{"formula": "GaAlAg₂Te₄", "sg": "I4̄, No. 82", "xc": "GGA-PBE", "volume per atom [A^3/atom]": 31.5}
{"formula": "Al₂BiLaO₆", "sg": "Fm3̄m, No. 225", "xc": "SevenNet-l3i5 (machine-learned potential)", "lowest optical phonon frequency at Γ (imaginary shown as negative) [cm^-1]": -197.6}
{"formula": "ZnSiN₂", "sg": "R3̄m, No. 166", "case": "-1% (0001) biaxial strain", "xc": "GGA-PBE", "remark": "without LO-TO splitting", "ω_max(Γ) [cm^-1]": 719}
{"formula": "Ruddlesden–Popper Ti₃Sr₄O₁₀", "experiment": "Ti3Sr4O10 (I4/mmm): band gap 3.39 eV (film, 49.3 nm, in the basal plane, ellipsometry and reflectivity)", "xc": "GGA-PBEsol", "calculated energy gap [eV]": 1.82}
{"formula": "Sc2InAlGaN5", "sg": "Cm", "case": "+1.5% biaxial strain in the (001) plane", "xc": "GGA-PBE", "maximum distance from Ga to its first-shell neighbors [angstrom]": 2.158, "ε⊥ (normal to the (001) plane) [%]": -1.258}
{"formula": "Hf2ZrTiN4Br4", "case": "sheet", "xc": "r2SCAN meta-GGA", "calculated minimum direct band gap [eV]": 1.771}
{"formula": "WTaCN", "sg": "R3m, No. 160", "case": "under uniaxial strain of +3% in the [0001] direction", "xc": "GGA-PBE", "DOS within ~0.2 eV of EF [states/eV per atom]": 0.298, "average Fermi velocity [10⁵ m/s]": 6.786}
{"formula": "ZnMgO₂", "sg": "R3m, No. 160", "case": "under uniaxial strain of -1.2% in the [112̄0] direction", "xc": "rigid-ion Morse (force field)", "volume per atom [A^3/atom]": 11.8}
{"formula": "chalcopyrite InAgS₂", "xc": "optB88-vdW", "lowest optical phonon frequency at Γ (imaginary shown as negative) [cm^-1]": 32.45}
{"formula": "Zn₂CdMgO₄", "sg": "Pm, No. 6", "xc": "r2SCAN meta-GGA", "calculated minimum direct band gap [eV]": 1.193}
{"formula": "AuO2Cl", "sg": "Cmcm", "case": "at 1.5 GPa", "xc": "GGA-PBE", "volume per atom [A^3/atom]": 17.0}
{"formula": "LiAgF2", "sg": "I41/amd", "xc": "PET-MAD-S 1.6 (machine-learned potential)", "volume per atom [A^3/atom]": 12.1}
{"formula": "Mo2GeSi3", "sg": "Amm2", "xc": "SevenNet-0 (machine-learned potential)", "lowest optical phonon frequency at Γ (imaginary shown as negative) [cm^-1]": 90.21}
{"formula": "Sb₂SeTe₂", "case": "atomically thin sheet", "xc": "GGA-PBEsol", "unit-cell edge length a [angstrom]": 4.160, "nearest-neighbor distance averaged over all atoms [angstrom]": 2.935, "height difference Δz between the highest and lowest atoms [angstrom]": 7.219}
{"formula": "Ga₂InLuO₆", "sg": "P3̄m1, No. 164", "xc": "r2SCAN meta-GGA", "calculated minimum direct band gap [eV]": 2.285}
{"formula": "Co2PtAl4", "sg": "Cm", "case": "on the lattice of Co2NiAl4", "xc": "r2SCAN+rVV10", "DOS within ~0.2 eV of EF [states/eV per atom]": 0.343, "spin polarization near the Fermi level [%]": -23.82, "maximum atom-resolved spin moment [Bohr magnetons]": 0.934}
{"formula": "Fe2Ni", "sg": "P-3m1", "xc": "r2SCAN meta-GGA", "remark": "doubtful: it includes the strain energy of another functional's geometry", "energy relative to the Cmme phase [meV atom⁻¹]": 28.44}
{"formula": "Ni", "sg": "Fm-3m", "experiment": "ordered moment 0.6 μB (for Ni, reduced to saturation at 0 K)", "xc": "r2SCAN meta-GGA", "DOS within ~0.2 eV of EF [states/eV per atom]": 1.273, "average Fermi velocity [10⁵ m/s]": 3.438, "spin polarization near the Fermi level [%]": -77.55, "maximum atom-resolved spin moment [Bohr magnetons]": 0.738}
{"formula": "delta-TaN", "sg": "Fm-3m", "experiment": "TaN (phase not stated): bulk modulus 288 GPa", "xc": "SCAN", "incompressibility [GPa]": 362}
{"formula": "Ga₂AgLiS₄", "sg": "I4̄2m, No. 121", "case": "-1.2% (001) biaxial strain", "xc": "GGA-PBEsol", "E(ε) − E(0) [meV atom⁻¹]": 1.654, "average in-plane stress (tensile positive) [GPa]": -1.056}
{"formula": "MoSSe", "sg": "P3m1, No. 156", "case": "+0.75% (0001) biaxial strain", "experiment": "MoSSe (P3m1): optical gap 1.78 eV (film, 1 layer, 0 K, photoluminescence of the neutral exciton)", "xc": "GFN1-xTB (tight binding)", "remark": "doubtful: it relaxed to a cell whose proportions differ from the given one's by over 8%", "calculated energy gap [eV]": 0.45}
{"formula": "α-SnS", "experiment": "volume 24.19 Å³/atom (diffraction)", "xc": "DFT-LDA", "volume per atom [A^3/atom]": 23.1}
{"formula": "WS₂", "case": "atomically thin sheet", "xc": "GGA-PBEsol", "remark": "without LO-TO splitting", "ω_max(Γ) [cm^-1]": 438}
{"formula": "NiCo₅Fe₂", "sg": "P4/mmm, No. 123", "case": "under uniaxial strain of +2% in the [001] direction", "xc": "GGA-PBEsol", "volume per atom [A^3/atom]": 10.6}
{"formula": "Pb₂ZrO₆", "sg": "C222, No. 21", "case": "at p = 1.5 GPa", "xc": "GGA-PBEsol", "volume per atom [A^3/atom]": 24.8}
{"formula": "infinite-layer CoCaO₂", "sg": "P4/mmm, No. 123", "xc": "GGA-PBE", "DOS within ~0.2 eV of EF [states/eV per atom]": 0.768, "average Fermi velocity [10⁵ m/s]": 2.694, "spin polarization near the Fermi level [%]": -74.56, "maximum atom-resolved spin moment [Bohr magnetons]": 1.717}
{"formula": "WC-type NbN", "sg": "P-6m2", "case": "-4.5% biaxial strain in the (0001) plane", "experiment": "unstrained NbN (P-6m2): volume 10.44 Å³/atom (diffraction)", "xc": "RPBE", "volume per atom [A^3/atom]": 10.3}
{"formula": "LiPdSn2", "sg": "Fm-3m", "xc": "GGA-PBEsol", "DOS within ~0.2 eV of EF [states/eV per atom]": 0.456, "average Fermi velocity [10⁵ m/s]": 7.766, "GH [GPa]": 14.10, "Young's modulus E in the Hill approximation [GPa]": 39.99, "C11 [GPa]": 96.45, "C12 [GPa]": 74.27}
{"formula": "V₃Mn₃YGe₆", "sg": "P6mm, No. 183", "case": "at the lattice parameters of YMn₃Nb₃Ge₆", "xc": "r2SCAN meta-GGA", "magnetization M [μB per atom]": 0.86}
{"formula": "Cu₂NiCo", "sg": "Pmm2, No. 25", "case": "[001] axis strained by +1.5%, remaining dimensions unchanged", "xc": "DFT-LDA", "magnetization M [μB per atom]": 0.50}
{"formula": "MnLa₃Br₃", "sg": "Pm3̄m, No. 221", "case": "spins antiparallel between neighbouring (110) planes", "xc": "GGA-PBE", "calculated energy gap [eV]": 0.00}
{"formula": "In₂Na", "sg": "I4/mmm, No. 139", "xc": "GGA-PBEsol", "DOS within ~0.2 eV of EF [states/eV per atom]": 0.322, "average Fermi velocity [10⁵ m/s]": 9.167}